Zr<sub>2</sub>TiSiO<sub>8</sub> (I-4m2, tetragonal) / revPBE / computed minimum direct band gap 3.514 eV
MgCd<sub>2</sub>ZnSe<sub>4</sub> (P3m1, trigonal) / HSE06@PBE / computed minimum direct band gap 1.919 eV
Sn<sub>2</sub>SSe (Pmn2<sub>1</sub>, orthorhombic) / rev-vdW-DF2 / computed minimum direct band gap 0.820 eV
InAlO3 (R32), +2.25% uniaxial strain along [0001] / optB88-vdW / computed minimum direct band gap 2.463 eV
LuAlN2 (I41/amd) / HSE06@PBE / computed minimum direct band gap 2.385 eV
RbBe<sub>2</sub>BO<sub>3</sub>F<sub>2</sub> (R32, rhombohedral), -2% axial strain in the [0001] direction / HSE06@PBE / computed minimum direct band gap 8.039 eV; vs experiment: unstrained RbBe2BO3F2 (R32): optical gap = 8.18 eV (UV absorption edge)
Hf3Zr3N4O6 (Cm) / TPSS / computed minimum direct band gap 3.133 eV
Hf<sub>2</sub>ZrS<sub>6</sub> (C2/m, monoclinic), biaxial ε<sub>∥</sub> = +0.5%, (001) plane / HSE06@PBE / computed minimum direct band gap 1.937 eV